Calculated properties

orthorhombic strontium stannate (space group Pnma), +2% strain applied along the [010] axis by PBE → mean electron effective mass 0.41 electron masses
NbSnS4, 2D form by RPBE → work function 5.66 eV
FeB-type zirconium monosilicide by PBEsol → lattice constant a 6.944 Å, lattice constant b 3.772 Å, lattice constant c 5.279 Å, density 5.731 g/cm³, mean distance to the nearest neighbour 2.587 Å, shortest distance from Si to its first shell of neighbours 2.458 Å [measured: a = 6.968, b = 3.778, c = 5.291 Å (diffraction, on the paper's own axes), density = 5.56 g/cm³ (B27 orthorhombic)]
NiAs-type PtSb, initial space group P63/mmc by LAK → volume 21.9 Å³ per atom [measured: volume = 20.10 Å³/atom (diffraction)]